First-principles data

HSE06 gives TlGa₂ in #139 (remark: doubtful: it relaxed to a cell whose proportions differ from the given one's by over 8%) a calculated energy gap of 0.00 eV. rSCAN gives D0a NbPt₃ a calculated energy gap of 0.00 eV. rSCAN gives MgAg₂GeSe₄ in #121 a calculated energy gap of 0.55 eV. HSE06@PBE predicts that ZnSiO₃ in #155 (-1% equibiaxial strain in (0001)) has a calculated energy gap of 5.43 eV. HSE06 predicts that Rh₁₀HfGe₅ in #6 has a calculated energy gap of 0.00 eV. HSE06 gives PbMnZnF₆ in #149 a calculated energy gap of 4.39 eV. HSE06 gives Rh₄BiP₃S₄ in #146 (P1 site ordering, fraction of unlike pairs = 50%) a calculated energy gap of 1.67 eV. PBEsol gives Bi₂AsSeCl in #119 (at 1 GPa) a calculated energy gap of 0.00 eV. PBEsol+D3(BJ) predicts that Li₂HgSiSe₄ in #42 has a calculated energy gap of 1.28 eV. HSE06 gives Hg₃SnPb₂As₃Sb₃ in #8 a calculated energy gap of 0.00 eV. r²SCAN gives ordered Mg₀.₂₅Zn₀.₇₅S₀.₅Te₀.₅ in #160 (in the unit cell of CdZn₃S₂Te₂) a calculated energy gap of 0.92 eV. LDA predicts that ZnTe in #164 has a calculated energy gap of 0.68 eV. As measured, ZnTe (F-43m) has a band gap of 2.39 eV (2 K). HSE06 gives TiRuRhAl in #216 a calculated energy gap of 0.55 eV. LAK gives Co₂PdGeSi₂ in #123 a calculated energy gap of 0.00 eV. r²SCAN predicts that ordered CuInS₁.₅Te₀.₅ in #5 (at 2 GPa) has a calculated energy gap of 0.43 eV. GW (G0W0 from r²SCAN) predicts that ordered Rb₀.₅K₀.₅P₃ in #97 has a calculated energy gap of 2.22 eV.